Formula, Symmetry, System, lab value, Method, Volume per atom [Å3/atom]
Ba3Ti2O7, Fmm2, at 5 GPa, -, DFT-r2SCAN, 13.8
lithium barium phosphide LiBaP, P6₃/mmc, -, -, DFT-HSE06, 25.4
Mg2Y2LuIn, P-3m1, +1.5% biaxial strain in the (0001) plane, -, OFR2, 26.2
Mg₂ZnC₃N₆, C2/m, at p = 4 GPa, -, HSEsol, 10.2
CdP2, Pna21, -1.2% biaxial strain in the (001) plane, unstrained CdP2 (Pna21): volume 23.07 Å³/atom (diffraction), PET-OMat-S (machine-learned potential), 23.7
In3Al3N5As, P3m1, -, -, PET-OMAD-S (machine-learned potential), 14.6
BaAsF, Cmcm, +2% equibiaxial strain in (001), -, DFT-PBEsol, 23.9
calcium cobalt ruthenium germanide CaCoRuGe₂, I4̄m2, -, -, DFT-r2SCAN, 17.1
scandium bismuth sulfide ScBiS₃, R3c, uniaxial strain ε = -0.8% along [11̄00], -, PET-OMAD-S (machine-learned potential), 23.3
magnesium cadmium zinc sulfide MgCdZn₃S₅, R3m, -, -, r2SCAN+D4, 21.0
HfZrTiSe6, P312, at 0.5 GPa, -, HSE06+D3(BJ), 22.4
zinc zirconium oxide Zn₂ZrO₄, Pbam, -, -, DFT-PBEsol, 11.7